* tetragonal In3Te2S [I4/mmm]: DFT-r2SCAN volume 27.9 Å³ per atom
* orthorhombic In2Ga2SeTe3 [Fmm2], -3% biaxial strain in the (100) plane: DFT-r2SCAN volume 28.7 Å³ per atom
* monoclinic yttrium niobate [P21]: DFT-PBEsol volume 11.8 Å³ per atom [experiment: YNbO4 (C2/c): volume 12.36 Å³/atom (diffraction)]
* hexagonal InB5N6 [P-62m]: PET-OMAD-S+D3(BJ) (machine-learned potential) volume 9.7 Å³ per atom
* hexagonal CeYIr6B4 [P6/mmm]: DFT-PBEsol volume 13.3 Å³ per atom
* rhombohedral GeSi3 [R3m], -1.5% biaxial strain in the (0001) plane: PET-OMat-S (machine-learned potential) volume 20.6 Å³ per atom
* trigonal WMoS3Se [P3m1]: PBE+D3(BJ) volume 17.9 Å³ per atom
* CdI2-type hafnium disulphide, +1% uniaxial strain along [11-20]: PBE+D3(BJ) volume 21.7 Å³ per atom